First-principles data

formula; space group; case; method; remark; result; experiment
trigonal ordered Sn0.5Si0.5C; P3m1, no. 156; ordered, space group P3m1, 25% unlike pairs; SevenNet-l3i5 (machine-learned potential); -; volume 13.2 Å³ per atom; -
rhombohedral FeCdOS; R3m, no. 160; -1% uniaxial strain parallel to [0001]; PBEsol; -; volume 13.9 Å³ per atom; -
monoclinic Cr3Hf4N7; C2/m, no. 12; -; PBEsol; -; "density of states within about 0.4 eV of the Fermi energy 0.338 states/eV per atom; spin polarization near EF -6.19 %; largest local spin magnetic moment μ_spin 2.536 Bohr magnetons"; -
LaMnSi; P4/nmm; spins ferromagnetic; LDA; -; "density of states within about 0.4 eV of the Fermi energy 0.961 states/eV per atom; spin polarization near EF -39.97 %; largest local spin magnetic moment μ_spin 1.687 Bohr magnetons"; LaMnSi (P4/nmm): ordered moment 3.27 μB (powder, for Mn, 1.4 K, neutron diffraction)
rock-salt titanium nitride; -; under biaxial strain of +3.6% in the (001) plane, other dimensions fixed; MEAM (force field); without LO-TO splitting; highest phonon wavenumber at q = 0 (without LO–TO splitting) 503 1/cm; -
trigonal SnHfS3Se; P3m1, no. 156; -; PBE+D3(BJ); -; "crystal density 5.705 g/cm3; mean nearest-neighbour distance 2.582 Å; a-axis length 3.665 Å; c-axis lattice parameter 11.82 Å; average of the 6 shortest interatomic distances from the Hf site 2.606 Å"; -
trigonal ordered Ga0.5Al0.5N; P3m1, no. 156; ordered, space group P3m1, 33% unlike pairs; PBE; -; calculated bandgap energy 2.85 eV; -
Ta2Br; C2/m; on the lattice of Ta2Cl; r²SCAN; -; "mean nearest-neighbour distance 2.638 Å; average of the 12 shortest interatomic distances from the Br site 2.985 Å"; -
hexagonal Ni12NdEuP7; P-6, no. 174; -; PBE+U; -; formation enthalpy -0.71 eV/atom; -
orthorhombic FeEuC4; Pbam, no. 55; -; PBE+U; -; formation enthalpy 0.74 eV/atom; -
HfZrSe4; I41/a; -; PBE; -; electron effective mass m* 0.26 m0; -
27R-SiC; R3m; +2.4% biaxial strain in the (0001) plane, other dimensions held; GFN1-xTB (tight binding); -; harmonic average of the effective mass of holes over crystal directions 0.748 m0; unstrained SiC (6H, P63mc): hole mass 1 m_e
cubic ordered ZnTe0.75Se0.25; Pm-3m, no. 221; -; SevenNet-0 (machine-learned potential); -; lowest optical phonon frequency at Γ (imaginary shown as negative) -98.87 1/cm; -
orthorhombic WTi3Si4; Pmmm, no. 47; -; PBE; -; density of states within about 0.2 eV of the Fermi energy 0.548 states/eV per atom; -
orthorhombic Al4P2AsN; Pmm2, no. 25; under 1.5 GPa; LDA; -; density of states within about 0.2 eV of the Fermi energy 0.036 states/eV per atom; -
monoclinic ordered GeS0.25Se0.75; Pm, no. 6; under 2 GPa; LDA; -; volume 20.2 Å³ per atom; -